Calculated properties

When a neutral Te vacancy (6-fold site) in a sheet of SnSb2Te4 (28-atom cell) is calculated with DFT-PBEsol, the height difference Δz between the highest and lowest atoms is 10.91 angstrom, the mean outward displacement of first-shell atoms from the defect site is -0.145 angstrom and the maximum atomic displacement in the host lattice is 0.310 angstrom.
When TiW(100) surface (Cmmm) (slab thickness = 7.8 Å) is calculated with DFT-PBEsol, the electron work function is 3.86 eV.
When the (110) surface of zinc-blende SiGe (F-43m) (15.7 Å film, hydrogen-capped) is calculated with optB88-vdW, the electron affinity (EA) is 3.63 eV.
We ran PET-OMAD-S+D3(BJ) (machine-learned potential) on CsRbPdBr5Cl (Imm2) and found that its formation energy is -1.29 eV per atom.
We ran GFN1-xTB (tight binding) on the neutral Ge vacancy (V_Ge) (site 4 of 6) in Ge3C (P3m1) (32-atom simulation cell) and found that its DOS near EF (about ±0.4 eV) is 0.203 states/eV per atom.
We ran DFT-PBE on rock-salt HfC and found that its DOS near EF (about ±0.4 eV) is 0.140 states/eV per atom, its polycrystalline shear modulus in the Voigt-Reuss-Hill approximation is 194.4 GPa, its E_VRH is 463.7 GPa, its single-crystal elastic constant C11 is 527.1 GPa, its single-crystal elastic constant C12 is 113.7 GPa and its single-crystal elastic constant C44 is 186.6 GPa. In experiments on it, the shear modulus is 193 GPa (B1 NaCl), the Young's modulus is 400 GPa (293 K), the C11 is 500 GPa, the C12 is 114 GPa (B1 NaCl, 298 K) and the C44 is 180 GPa (B1 NaCl, 298 K).
We ran DFT-PBEsol on W on the Nb site (W_Nb) (site 1 of 2) in NbSiC2 (P3m1) (1 of 8 replaced) and found that its DOS near EF (about ±0.4 eV) is 0.342 states/eV per atom.
We ran optB88-vdW on Sc3Al2InN6 (C2/m) and found that its CBM effective mass is 0.46 m₀.
When Bi2Sb2Se3Te3 (Cm) is calculated with PBE+D3(BJ), the average interlayer spacing is 9.718 angstrom.
When La on the Y site (La_Y) in YScCo4B4 (P4/mmm) (1 of 4 replaced) is calculated with DFT-PBE, the substitution energy E_sub is 0.80 eV.
We ran DFT-PBEsol on SrMn2As2 (P-3m1) (remark: not the ground state) and found that its unit cell dimension a is 3.953 angstrom and its lattice parameter c is 7.252 angstrom.
When Ga2AlP3(100) surface (Imm2) (slab thickness = 3.9 Å) is calculated with DFT-PBE (remark: doubtful: it includes the strain energy of another functional's geometry), the surface energy γ is 0.66 J m⁻².
We ran DFT-PBEsol on Pt2AgCu3(010) surface (Amm2) (slab thickness = 5.5 Å) and found that its electron work function is 4.98 eV.
When Pd substituting for Cu in CuCrS2 (R3m) (1 in 7) is calculated with DFT-PBEsol, the unit cell dimension a is 3.463 angstrom, the lattice parameter c is 18.18 angstrom, the ⟨d⟩ from the doped site to its 4 NNs is 2.373 angstrom and the relative variation of the volume per atom is 0.334 %.
When a sheet of α-SnO (P4/nmm) (1 layer) is calculated with PBE+D3, the electron affinity (EA) is 2.23 eV. As measured, SnO (P4/nmm) has an electron affinity of 3.8 eV (printed film about 4 nm thick, UPS).
We ran PBE+rVV10L on a two-dimensional structure of 1T-HfS2 (thickness of 2 layers) and found that its ionization energy is 6.37 eV.